Calculated properties

At the Boltzmann equation in PET-MAD, on a structure that the potential relaxed and DFT didn't level, AlO4Ta in C2/m (temperature: 300) shows a relative coherence contribution to the lattice thermal conductivity at 300 K (BTE, machine-learned potential) of 2 %, a MLIP-BTE ratio of four-phonon to total scattering for heat-conducting modes at T = 300 K of 3 % and a phonon mean free path at 50% cumulative lattice thermal conductivity at 300 K (BTE, machine-learning potential) of 72.3 nm.
According to r2SCAN+rVV10, BiCuHgS3 in Pc has a mass density of 7.10 g cm⁻³, an energy relative to competing phases of 55 meV atom⁻¹ and an energy of cohesion of 3.06 eV per atom.
At the DFT-r2SCAN level, BeH4Li2 in Fd-3m shows a mass density of 0.87 g cm⁻³, an energy relative to competing phases of 81 meV atom⁻¹ and an energy of cohesion of 2.60 eV per atom.
At the DFT-HSE06 level, MnS in P63mc shows an atomic volume of 22.2 Å3/atom. In the lab, MnS (F-43m) shows a volume of 21.95 Å³/atom (diffraction).